Simulation summary

Ti5Ge (Cmmm), (100) surface, 5.8 Å film by HISS → calculated band gap 0.00 eV
Pt3Cu4 (I4/mmm), (100) surface, 6.8 Å film by HISS → calculated band gap 0.00 eV
GaIn2PSb2 (1 0 0) (I-4m2), d_slab = 4.4 Å by HSE06 → calculated band gap 1.37 eV
Al3InAsP3 (Pmm2) by DD-RSH-CAM → calculated band gap 2.14 eV
PbLi2GeSe4 (1 0 0) (I-42m), d_slab = 6.8 Å by GW (G₀W₀@r2SCAN) → calculated band gap 3.04 eV
Cs2FeF6 (P-3m1), (11-20) surface, 12.2 Å film by HSE06 → calculated band gap 1.96 eV
Ta-Mo compound Ta3Mo (C2/m), (1 0 0) slab, d_slab = 9.2 Å by HSE06 → calculated band gap 0.00 eV
Li5AgV2S6Se2 (Cm) by HSE06 → calculated band gap 2.43 eV
Ca-Ag compound Ca5Ag (P4/mmm), (1 1 0) slab, d_slab = 10.6 Å by HISS → calculated band gap 0.00 eV
MoO2Cl2 (Cc), sheet, 2 layers by LDA → calculated band gap 2.03 eV
Pt-Ni compound PtNi5 (P-3m1), (10-10) slab, d_slab = 8.9 Å by r2SCAN → calculated band gap 0.00 eV
La-Pt-Pd compound La2PtPd (R-3m), (11-20) slab, d_slab = 8.4 Å by HSE06 → calculated band gap 0.00 eV
chalcopyrite GaCuSe2 by PBEsol (remark: doubtful: the gap is so narrow that the bands may be crossed or inverted) → calculated band gap 0.10 eV [expt.: band gap 1.7 eV (experimental value quoted from Samanta)]
Bi5SbS3Te6 (Cm), freestanding sheet, 1 ML by r2SCAN+D3(BJ) → calculated band gap 0.95 eV
SrIrCoSi2 (strontium iridium cobalt silicide) (I-4m2), (1 0 0) slab, d_slab = 8.0 Å by r2SCAN → calculated band gap 0.00 eV
HfTi2N2 (hafnium titanium nitride) (Immm), (1 0 0) slab, d_slab = 9.3 Å by HSE06 → calculated band gap 0.00 eV
YClBr2 (C2/m), freestanding sheet, layer count 5 by r2SCAN+D3(BJ) → calculated band gap 4.33 eV
double perovskite NiMnSc2O6 (0 1 0), d_slab = 8.0 Å by HSE06 (remark: not the ground state) → calculated band gap 2.52 eV
Ba-Pd-Ga compound BaPdGa, (110) slab, film thickness ~10 Å, plane indexed on the ordered lattice, La replacing the outermost Ba atoms by PBEsol → calculated band gap 0.00 eV
Pt2GeSn (1 0 0) (Pmmn), d_slab = 4.0 Å by HSE06 → calculated band gap 0.00 eV
KSnH (potassium tin hydride) (P2_1/m), (0 1 0) slab, d_slab = 11.4 Å by HSE06 → calculated band gap 0.59 eV
Sc2MoO6 (scandium molybdenum oxide) (P4_2/mnm), (0 0 1) slab, d_slab = 4.6 Å by HSE06 → calculated band gap 3.29 eV
Ba-Ag-Sn compound Ba3Ag4Sn2 (C2/m) by HSE06 → calculated band gap 0.00 eV
Y-Zr-Zn compound YZrZn2, (110) slab, film thickness ~7 Å, plane indexed on the ordered lattice, La replacing the outermost Y atoms by vdW-DF3-opt1 → calculated band gap 0.00 eV
tetragonal Fe2B (I4/mcm) by MS-PBEl → calculated band gap 0.00 eV [expt.: band gap 0 eV (a metal, no gap)]
Fe-Co compound FeCo2 (C2/m), (0 0 1) slab, d_slab = 11.9 Å by HISS → calculated band gap 0.00 eV
AlB2-type NbB2 by PBEsol+DMFT → calculated band gap 0.00 eV [expt.: band gap 0 eV (a metal, no gap)]
hexagonal VB2 (10-11), d_slab = 15.6 Å by mBEEF → calculated band gap 0.00 eV [expt.: bulk VB2 (P6/mmm): band gap 0 eV (a metal, no gap)]
KRb2OCl (1 1 0) (Cmcm), d_slab = 7.9 Å by HSE06 → calculated band gap 1.69 eV
V2AgO6 (vanadium silver oxide) (P-1), (1 0 0) slab, d_slab = 6.9 Å by HSE06 → calculated band gap 1.49 eV
SnTe3 (tin telluride) (P4/mmm), (1 1 0) slab, d_slab = 18.9 Å by HSE06 → calculated band gap 0.00 eV
Sc3BC3, (110) film, about 12 Å thick (on the ordered crystal's own axes) by HSE06 → calculated band gap 0.00 eV